LaSc2NSe2 in P-3m1 by DFT-HSE06 -> calculated Eg 0.00 eV
TeO2 in C2, +1.5% biaxial strain in the (100) plane by DFT-HSE06 -> calculated Eg 4.30 eV [experimental value: unstrained TeO2 (P41212): band gap 3.58 eV (powder, 295 K, diffuse reflectance)]
intermetallic Sc₂TaTi₃Fe₆ in I4mm, #107 by DFT-r2SCAN -> calculated Eg 0.00 eV
In₂NSb in P3m1, #156, on the lattice of In2NAs by DFT (LDA) -> calculated Eg 0.00 eV
CaCo₂SiGe in I4mm, #107 by HISS -> calculated Eg 0.00 eV
TiTa3Si2 in Fmm2 by TPSS -> calculated Eg 0.00 eV
lanthanum gold zinc germanide LaAuZn₂Ge in I4mm, #107 by MS2 -> calculated Eg 0.00 eV
rhodium gallium germanide Rh₂Ga₂Ge in P-3m1, #164 by PBEsol+SOC -> calculated Eg 0.00 eV
sodium lanthanum ruthenium hydride NaLaRuH₆ in F-43m, #216, +4.5% shear strain between [001] and [110] by HISS -> calculated Eg 4.33 eV
yttrium tungsten oxide Y₂W₂O₉ in P-1, #2 by r2SCANh -> calculated Eg 4.22 eV
intermetallic MoCr₇ in I4/mmm, #139, -2% biaxial strain in the (001) plane by DFT-HSE06 -> calculated Eg 0.00 eV
Ga4PNSb2 in Amm2 by DFT-r2SCAN -> calculated Eg 0.00 eV
Na4H2O2BrCl in Pm by DFT-HSE06 -> calculated Eg 5.02 eV
Au₂CdGeS₃Se in Cm, #8 by LC-ωPBE -> calculated Eg 5.81 eV
tetragonal BaO₂ in I4/mmm, #139, +0.75% uniaxial strain along [001] by DFT-PBEsol -> calculated Eg 2.09 eV
Rb₂SnCl₂I₄ in C2/m, #12 by DFT-HSE06 -> calculated Eg 1.73 eV
yttrium silver phosphide YAg₃P in P4mm, #99, on the lattice of YPt3P by DFT-PBEsol -> calculated Eg 0.00 eV
intermetallic Ca₃La₂ in R-3m, #166 by HISS -> calculated Eg 0.00 eV
indium gallium antimonide In₃GaSb₄ in I-42m, #121 by HSEsol+SOC (remark: doubtful: the gap is so narrow that the bands may be crossed or inverted) -> calculated Eg 0.02 eV
barium zirconium tin oxide Ba₂ZrSnO₆ in Fm-3m, #225, at 1.5 GPa by DFT-HSE06 -> calculated Eg 5.99 eV [experimental value: BaZr0.5Sn0.5O3 (alloy, Pm-3m) at ambient pressure: band gap 4.2 eV (UV-vis diffuse reflectance at room temperature)]
lithium copper indium selenide LiCuIn₂Se₄ in I-42m, #121 by GW (G0W0 from HSE06) -> calculated Eg 1.40 eV [experimental value: LiCuIn2Se4 (alloy, I-42d): band gap 1.5 eV]
RbSbO₂ in C2/c, #15 by DD-PBE0+SOC -> calculated Eg 4.24 eV
strontium oxide SrO₂ in C2/c, #15 by BLYP+D3(BJ) -> calculated Eg 2.64 eV
In2Se2S in Cm by HSE06+D3(BJ) -> calculated Eg 1.65 eV
SbTaO₄ in Pnc2, #30 by DFT-HSE06 -> calculated Eg 3.93 eV [experimental value: SbTaO4 (Pna21): band gap 3.7 eV (powder, diffuse reflectance)]
Pt3Pd in I4/mmm, -1.5% biaxial strain in the (001) plane by r2SCAN+SOC -> calculated Eg 0.00 eV
intermetallic TaMn₂ in I4/mmm, #139 by vdW-DF-cx -> calculated Eg 0.00 eV
SrMgO2 in P4/nmm, on the lattice of BaMgO2 by DD-r2SCANH -> calculated Eg 5.64 eV
intermetallic ScHfMo₄ in F-43m, #216 by DFT-HSE06 -> calculated Eg 0.00 eV
BiSe2 in P-1 by HSE06+D3(BJ) -> calculated Eg 0.93 eV
intermetallic CdIr₂Sn₂ in P-3m1, #164 by DFT-HSE06 -> calculated Eg 0.00 eV
Sn₃CdSSe₃ in R3m, #160, on the lattice of Pb3CdSSe3 by DFT-HSE06 (remark: doubtful: a control may not isolate what it is meant to, or may not be quite as described) -> calculated Eg 0.74 eV